Calculated properties

We ran DFT-PBEsol on NiTaZrSi3 (Amm2, orthorhombic) and found that its formation energy from the elements is -0.55 eV per atom.

We ran DFT-r2SCAN on RuMnTa2 (Fm-3m, cubic) and found that its lowest Γ-point phonon frequency excluding acoustic modes (imaginary reported as negative) is 148.6 cm-1.

When Ga2Al3N5 (R3m) is calculated with GW (G0W0 from r2SCAN), the calculated direct gap Eg,dir is 4.516 eV. Experiment gives Al0.6Ga0.4N (alloy, wurtzite, P63mc) a band gap of 4.72 eV (film, 295 K, optical transmission).

We ran r2SCAN+D3(BJ) on TeSe3O8 (Ama2, orthorhombic) (under uniaxial strain of -2% in the [010] direction) and found that its calculated energy band gap is 3.57 eV.

When TiSnPtSe6 (P3m1) (+1.2% biaxial strain in the (0001) plane) is calculated with rVV10, the volume per atom is 24.2 A^3/atom.

We ran TPSS on Nb2InC MAX phase (P63/mmc) and found that its calculated energy band gap is 0.00 eV. Experimentally, it has a band gap of 0 eV (a metal, no gap).

When scheelite-type ScVO4 (I41/a) (+0.75% biaxial strain in the (001) plane) is calculated with DFT-HSE06, the volume per atom is 10.5 A^3/atom. As measured, unstrained ScVO4 (I41/amd) has a volume of 11.79 Å³/atom (296 K, diffraction).

We ran vdW-DF2 on Mg2LaYSc2Pt4 (C222) and found that its formation energy from the elements is -1.13 eV per atom.

We ran DFT (LDA) on TiGaSi (Cmcm) and found that its volume per atom is 14.3 A^3/atom.

We ran PBEsol+D3(BJ) on magnesium indium sulfide (P-42m, tetragonal) (remark: doubtful) and found that its mh* (harmonic average over directions) is 0.517 m_0.

When dinickel boride (I4/mcm, tetragonal) is calculated with DFT-HSE06, the volume per atom is 8.5 A^3/atom. As measured, it has a volume of 8.82 Å³/atom (diffraction).

When Al5GaPAs5 (P3m1, trigonal) (+2.4% (0001) biaxial strain) is calculated with DFT-PBEsol (remark: doubtful), the mean electronic dielectric constant ε∞ is 10.13 and the directionally averaged long-wavelength refractive index is 3.183.

When Zr3S2SeTe3 (R3, rhombohedral) is calculated with rVV10, the bulk modulus K is 32 GPa.

When Cd3HgZn3Te7 (R3m) is calculated with DFT-PBEsol, the volume per atom is 31.5 A^3/atom.

We ran HLE17 on Lu2C3N6 (C2/m, monoclinic) (remark: doubtful) and found that its mh* (harmonic average over directions) is 1.858 m_0.

We ran DFT-PBEsol on AuLaSb (P6_3mc, hexagonal) and found that its density of electronic states g(E) within roughly 0.2 eV on either side of the Fermi level is 0.584 states/eV per atom, its Voigt–Reuss–Hill shear modulus is 34.89 GPa, its Young's modulus (Voigt–Reuss–Hill average) is 90.77 GPa, its C11 is 150.7 GPa, its C12 is 72.52 GPa and its C13 is 53.69 GPa.